Within mBEEF, C2MoSc (#194) is found to have a computed Eg of 0.0 eV.
A ruthenium substitutional on germanium (Ru_Ge) in ilmenite-type magnesium metagermanate (doped with 12.5% ruthenium) was studied in DFT-PBEsol (remark: doubtful), where its computed widest band gap in the vicinity of the Fermi level equals 1.570 eV. Measurements on undoped MgGeO3 (Pbca) find an optical gap of 5.68 eV (polycrystal, 295 K, diffuse reflectance).